orthorhombic Ta2O5 [Pmmn, orthorhombic], under uniaxial strain of -1% in the [100] direction
functional: PBEsol
mean atomic volume: 13.8 Å³/atom
experiment: unstrained Ta2O5 (Pmmm): volume 12.73 Å³/atom (diffraction)

D022 TaPd3 [I4/mmm], +2.4% uniaxial strain along [100], other dimensions held
functional: r²SCAN
electronic density of states near the Fermi level (within about 0.2 eV): 0.356 states/eV per atom
mean carrier speed at the Fermi energy: 5.397 10⁵ m/s
strain-induced change in total energy: 8.062 meV atom⁻¹
uniaxial normal stress (compression negative): 6.836 GPa

AuCd2AlTe4 [I-42m], on the lattice of AgCd2AlTe4
functional: PBEsol
mean nearest-neighbour distance: 2.701 Å
Au-site bond length averaged over the 4 nearest neighbours: 2.735 Å

monoclinic Sn3O4 [P2_1/c, monoclinic]
functional: rVV10
mean atomic volume: 17.2 Å³/atom

rhombohedral ordered Mg0.8Hg0.2Se [R-3m, rhombohedral], cell parameters taken from Mg4HgS5
functional: r²SCAN
absorption edge at α = 10 μm⁻¹: 3.051 eV
optical reflectivity at a wavelength of 589 nm: 25.28 %
index of refraction at 589 nm: 3.021
imaginary refractive index (589 nm): 0.067
index of refraction at 193 nm: 2.720
imaginary refractive index (193 nm): 2.281

monoclinic C4H4Br2HgN2 [C2/c, monoclinic]
functional: MS-PBEl
remark: doubtful: it includes the strain energy of another functional's geometry
formation energy: -0.01 eV per atom

Sn2BiScSe2S3 [Cm], +1.2% biaxial strain in the (001) plane
functional: r²SCAN
hole effective mass (harmonic mean over directions): 0.341 m_e
strain-induced change in total energy: 1.986 meV atom⁻¹
average in-plane normal stress (+ tensile, − compressive): 1.034 GPa

tetragonal PtAu4Mg4 [I4/mmm, tetragonal], cell parameters taken from PtAu4Ag4
functional: PBEsol
calculated band gap: 0.00 eV

orthorhombic RuP4 [C222_1, orthorhombic], cell parameters taken from FeP4
functional: r2SCAN+rVV10
calculated band gap: 0.79 eV
experiment: unstrained RuP4 (r, CdP4 type, P21/c): band gap 0.38 eV (powder, 300 to 500 K, thermal gap, twice the resistivity activation energy, resistivity vs temperature)

trigonal Sn4Pb2STe5 [P3m1, trigonal]
functional: HSE06
calculated minimum direct energy gap: 0.445 eV

monoclinic Mn16AlGe12 [Cm, monoclinic]
functional: PBE
mean atomic volume: 13.8 Å³/atom

tetragonal Cu2CoAl4 [P4/mmm, tetragonal]
functional: HISS
second-order elastic constant C33: 225.1 GPa
second-order elastic constant C44: 103.8 GPa
Hill-averaged Poisson ratio: 0.264
longitudinal wave velocity of the polycrystalline aggregate: 6.730 km s⁻¹
aggregate shear-wave velocity VS: 3.812 km s⁻¹
Debye temperature (elastic): 530.0 K

trigonal Y2Rh4In3 [P-3m1, trigonal]
functional: AM05
electronic density of states near the Fermi level (within about 0.2 eV): 0.295 states/eV per atom

monoclinic Ba4SbTe2I [P2, monoclinic]
functional: PET-OMat-S (machine-learned potential)
bulk modulus K: 24 GPa

CoFe2Si [Fm-3m]
functional: LDA
net magnetization: 0.98 μ_B/atom
experiment: saturation moment per atom 1.3 μB (polycrystal, 1.8 K, SQUID saturation magnetization)

PdAuAl2 [P-3m1]
functional: WC
electronic density of states near the Fermi level (within about 0.4 eV): 0.423 states/eV per atom